ZrSn2S6, free-standing 2D crystal
functional: DFT-PBE
E_vac − E_CBM: 5.7 eV

Sc2Se2Te (R3m)
functional: DFT (LDA)
remark: without LO-TO splitting
highest Γ-point phonon frequency: 279 cm^-1

AgCo (P-6m2)
functional: rSCAN
DOS near E_F (about ±0.2 eV): 0.488 states/eV per atom
Fermi-surface average of v_F: 5.665 10⁵ m/s
spin polarization near E_F: -47.44 %
highest spin magnetic moment among all atomic sites: 1.962 Bohr magnetons

RbLuAsI (R3m), pressurized to 1 GPa
functional: DFT-PBEsol
lowest optical phonon frequency at Γ (imaginary shown as negative): 62.73 cm^-1
average ε_∞: 6.497
direction-averaged n(0): 2.549

ordered In1.5Ga0.5O3 (R3), ε_biax = -2.4% in the (0001) plane
functional: DFT-PBEsol
elastic strain energy: 15.85 meV atom⁻¹
mean in-plane normal stress in the tension-positive convention: -8.695 GPa

NaBi2 (Fd-3m)
functional: DFT-PBEsol
bulk modulus: 36 GPa

AuInSSe (R3m)
functional: PET-OMat-S (machine-learned potential)
formation energy: -0.2 eV atom⁻¹

4H-silicon carbide, [0001] axis strained uniaxially by +3%
functional: GW (G0W0@PBE)
calculated E_g (direct): 4.135 eV
expt.: unstrained SiC (3C, F-43m): smallest direct gap = 5.8 eV (X5v-X1c critical point transition, assigned with band calculation, reflectivity)

aluminium niobate (Cmmm), [001] axis strained uniaxially by +2%
functional: DFT (LDA)
remark: without LO-TO splitting
highest Γ-point phonon frequency: 836 cm^-1

cubic perovskite CsHgF3 (Pm-3m), ε_biax = +1% in the (001) plane
functional: HSE06+D3(BJ)
calculated E_g (direct): 4.398 eV

spinel CdCr2S4 (Fd-3m), spins alternating (001) planes
functional: vdW-DF-cx
highest spin magnetic moment among all atomic sites: 2.740 Bohr magnetons
energy difference ΔE relative to the ferromagnetically initialised solution: 48.92 meV per Cr atom
expt.: CdCr2S4 (normal cubic spinel, Fd-3m): ordered moment = 3 μB (single crystal, for Cr, 2 K, SQUID magnetometry)

monoclinic nickel diphosphide
functional: DFT-PBEsol
lattice parameter a: 6.321 angstrom
lattice parameter b: 5.566 angstrom
unit cell dimension c: 5.578 angstrom
density: 4.700 g/cm3
average nearest-neighbor distance ⟨d_NN⟩: 2.179 angstrom
β (conventional cell): 119.7 deg
expt.: a = 6.374, b = 5.616, c = 5.629 Å (single crystal, 100 K, single-crystal X-ray diffraction, on the paper's own axes), density = 4.576 g/cm³ (x-ray)

YLuSi2O7 (C2)
functional: DFT-PBE
CBM effective mass: 0.49 m₀

tin carbide (I-4m2)
functional: PET-OMat-S (machine-learned potential)
average volume per atom: 17 Å³/atom

NiCu3 (Cmmm), +2.4% biaxial strain parallel to (100), zero out-of-plane strain
functional: DFT-PBE
DOS near E_F (about ±0.2 eV): 0.541 states/eV per atom
Fermi-surface average of v_F: 4.717 10⁵ m/s
elastic strain energy: 13.02 meV atom⁻¹
mean in-plane normal stress in the tension-positive convention: 7.395 GPa

GeGa2Te4, free-standing 2D crystal
functional: DFT-PBE
average nearest-neighbor distance ⟨d_NN⟩: 2.800 angstrom
geometric thickness (center to center of the outermost atoms): 10.30 angstrom
lattice parameter a: 4.074 angstrom
mean distance d_avg of the 6 nearest atoms from the Ga site: 2.887 angstrom